Calculated properties

In2TaVO8 (space group Amm2), uniaxially strained by +2.4% along [010] / MACE-MPA-0 (machine-learned potential) / V/N: 14.9 Å³/atom
B2 iron monoaluminide, pressure: 7.5 GPa / DFT (r2SCAN) / calculated band gap: 0.00 eV [lab value: FeAl (Pm-3m) at ambient pressure: band gap = 0 eV (metallic, no gap)]
rock-salt GaN (space group Fm-3m), +1.6% uniaxial strain along [111], other dimensions held / PW91 (remark: doubtful: the gap is so narrow that the bands may be inverted) / hole effective mass m_h* harmonically averaged over directions: 0.650 m_0 [lab value: unstrained GaN (wurtzite, P63mc): hole mass = 0.8 m_e (approximate)]
In7NP3As3 (space group Imm2), +0.75% biaxial strain in the (001) plane / SevenNet-l3i5+D3(BJ) (machine-learned potential) / E_strain: 0.744 meV per atom / direction-averaged in-plane stress σ_ip (positive for tension): 0.634 GPa